When In3GaN2Sb2 in #8 is calculated with HSE06, the computed energy band gap is 0.00 eV.

We ran PET-MAD-S 1.6 (machine-learned potential) on HfMoC2 in #194 and found that its atomic volume is 11.1 Å³/atom.

We ran HSE06 on NbPd2Al in #123 and found that its atomic volume is 15.0 Å³/atom.

Measurements on unstrained BAs (cubic (zinc blende), F-43m) find a band gap of 1.82 eV (single crystal, 300 K, UV-visible absorption). When c-boron arsenide (-0.8% uniaxial strain along [110]) is calculated with DD-RSH-CAM, the computed energy band gap is 1.77 eV.

When AgIr2Cu in P4/mmm is calculated with r2SCAN+rVV10, the density of states N(E) averaged over approximately E_F ± 0.2 eV is 1.461 states/eV per atom and the ⟨v_F⟩ is 3.246 10⁵ m/s.

When Y2Pt2In in #71 is calculated with r2SCAN+D3(BJ), the enthalpy of formation is -1.15 eV atom⁻¹.

We ran vdW-DF-cx on Y3AlN in #221 and found that its enthalpy of formation is -1.14 eV atom⁻¹.

When Cs2NaAuO in #123 is calculated with PBEsol (remark: without LO-TO splitting), the maximum zone-center phonon frequency (no LO-TO splitting) is 424 cm-1.